According to LDA, copper silver sulfide (space group Cmcm, no. 63) (at 20 gigapascals) has a calculated band gap of 0.0 eV. In the lab, AgCuS (room-temperature orthorhombic (beta), Cmc21) at ambient pressure shows a band gap of 1.25 eV (powder, 300 K, diffuse reflectance).
According to PBE, copper iron tin selenide (space group Fmm2, no. 42) (-2.4% biaxial strain in (100), no Poisson relaxation) has a mean distance to the nearest neighbour of 2.410 Å, a shortest distance from Se to its first shell of neighbours of 2.374 Å and a longest distance from Se to its first shell of neighbours of 2.639 Å.
According to r2SCAN, InAlSbAs (space group Pmm2) has a volume of 29 Å³/atom.
At the PBEsol level, intermetallic FeCoNi$_2$ (space group Pmmm, no. 47) (-2% biaxial strain parallel to (001)) shows a net moment of 1.4 μB/atom.
According to r2SCAN, PbGeBiAs (space group R3m) (remark: doubtful: it includes the strain energy of another functional's geometry) has an energy of formation of 0.1 eV/atom.
At the PBE level, the barium hafnium lead oxide Ba$_2$HfPbO$_6$ (space group P4/mmm, no. 123) (remark: doubtful) shows a hole mass (harmonic mean over directions) of 1.450 m_e.
According to vdW-DF2, half-Heusler BiNiY has a lowest optical phonon at the zone centre (negative if imaginary) of 130.7 cm⁻¹.
At the LDA level, Ni2B (space group I4/mcm) shows a density of 8.568 g/cm³, a mean distance to the nearest neighbour of 2.091 Å, a lattice constant a of 4.878 Å, a lattice constant c of 4.176 Å and a mean distance from the Ni site to its 15 nearest neighbours of 2.422 Å. When it is measured, the density is 7.9 g/cm³ (CuAl2 type) and a = 4.991, c = 4.247 Å (XRD).
At the MACE-MPA-0 (machine-learned potential) level, manganese diboride (space group P6/mmm, no. 191) (-3.6% biaxial strain parallel to (11$\bar{2}$0)) (remark: not the ground state) shows a lowest optical phonon at the zone centre (negative if imaginary) of 391.1 cm⁻¹.
According to HSE06@PBE, ZrO2 (space group P42/nmc) (-2.25% uniaxial strain along [110], other dimensions held) has a calculated band gap of 6.1 eV. In the lab, unstrained ZrO2 (tetragonal, P42/nmc) shows a band gap of 5.8 eV.
At the LDA level, intermetallic CoAl$_2$ (space group P$\bar{3}$m1, no. 164) (at 2 gigapascals) shows a density of states within about 0.2 eV of the Fermi level of 0.649 states/eV per atom, a spin polarisation near the Fermi level of 1.20 % and a largest spin moment on one atom of 0.212 μB.
At the PET-MAD-S 1.6 (machine-learned potential) level, BiIn$_2$SbTe$_4$ (space group C2/m, no. 12) shows a lowest optical phonon at the zone centre (negative if imaginary) of 47.84 cm⁻¹.
According to mBJ, wurtzite AlN (space group P63mc) (-2.4% biaxial strain in the (0001) plane, other dimensions held) has a calculated band gap of 6.1 eV. Experiment gives unstrained AlN (2H wurtzite, P63mc) a band gap of 6.3 eV (direct).
At the r2SCAN level, the calcium hafnium nickel carbide CaHfNi$_2$C$_2$ (space group P$\bar{4}$m2, no. 115) (-2% biaxial strain parallel to (001)) shows a density of states within about 0.2 eV of the Fermi level of 0.371 states/eV per atom.
At the SevenNet-0 (machine-learned potential) level, Na$_6$SbBi (space group P$\bar{6}$m2, no. 187) (keeping the Na$_6$AsBi lattice) shows a bulk modulus of 22 GPa.
At the rSCAN level, Ru (space group Fm-3m) shows a volume of 14 Å³/atom. Experimentally, Ru (P63/mmc) has a volume of 13.55 Å³/atom (diffraction).
According to PBEsol, In$_3$AsSb$_2$ (space group Imm2, no. 44) (+1.5% biaxial strain parallel to (001)) has a lowest optical phonon at the zone centre (negative if imaginary) of 40.55 cm⁻¹.
At the r2SCAN level, cubic TaPb$_2$ScO$_6$ (space group Fm$\bar{3}$m, no. 225) shows an energy of formation of -2.6 eV/atom.
At the r2SCAN level, ZrHfGe$_2$O$_8$ (space group C2/m, no. 12) (ε_[010] = +1.5%, uniaxial) shows a mean electron mass of 0.35 m_e.
At the PET-OMat-S (machine-learned potential) level, In3GaO6 (space group R32) (+1.5% biaxial strain in the (10-10) plane) shows an energy relative to the unstrained cell of 4.156 meV/atom and a mean in-plane stress, positive in tension of 3.490 GPa.
According to AM05, Zr$_3$HfC$_3$N (space group R3m, no. 160) (+2.4% biaxial strain in (0001), no Poisson relaxation) has a density of states within about 0.2 eV of the Fermi level of 0.159 states/eV per atom.
According to CHGNet 0.3.0 (machine-learned potential), intermetallic MnFe$_3$Ni$_4$ (space group P2/m, no. 10) (-0.75% biaxial strain parallel to (001)) has an energy relative to the unstrained cell of 0.722 meV/atom and a mean in-plane stress, positive in tension of -1.410 GPa.
According to PW91, Sn$_3$SiC$_4$ (space group P$\bar{4}$3m, no. 215) (+1% biaxial strain parallel to (001)) (remark: doubtful: the k-points may have missed a band edge, or a crossing of bands) has a mean electron mass of 0.39 m_e.
At the PET-OMAD-S (machine-learned potential) level, β-brass (ZnCu) (space group Pm$\bar{3}$m, no. 221) shows an energy of formation of -0.1 eV/atom. As measured, it has a formation enthalpy of -23.9 kJ/mol.